## Ga3V3N8 (P-6), -1% biaxial strain in the (0001) plane
DFT (PBEsol) results
V/N: 12.7 Å3/atom

## HfSeS (P3̄m1), -1.5% isotropic strain within the (0001) plane
PBE+D3(BJ) results
V/N: 22.4 Å3/atom

## BaSrTi₂O₆ (Pm), pressure: 3 GPa
vdW-DF-C09 results
remark: doubtful
V/N: 12.1 Å3/atom

## NiMoP2 (P63/mmc), +2.4% uniaxial strain along [0001]
DFT (PBE) results
V/N: 13.7 Å3/atom

## CuGaHfTiO₆ (R3)
DFT (PBE) results
V/N: 11.0 Å3/atom

## ordered In₀.₇₅Al₀.₂₅As (Cm)
optB86b-vdW results
V/N: 27.4 Å3/atom

## HgMg₃S₂Se₂ (P3m1)
r2SCAN meta-GGA results
V/N: 25.2 Å3/atom

## YIn3 (Pm-3m), at 10 GPa
DFT (PBE) results
V/N: 22.0 Å3/atom
experiment: YIn3 (Pm-3m) at ambient pressure: volume 24.33 Å³/atom (diffraction)

## zinc-blende InSb (F4̄3m)
r2SCAN meta-GGA results
V/N: 35.2 Å3/atom
experiment: volume 34.12 Å³/atom (diffraction)

## RuRhAl (I4mm)
DFT (PBE) results
V/N: 13.8 Å3/atom

## Ni₄N (P4̄3m), +1% isotropic strain within the (001) plane
DFT (PBE) results
V/N: 10.8 Å3/atom

## FeAl (Pm3̄m)
DFT (PBEsol) results
V/N: 11.6 Å3/atom
experiment: volume 12.32 Å³/atom (diffraction)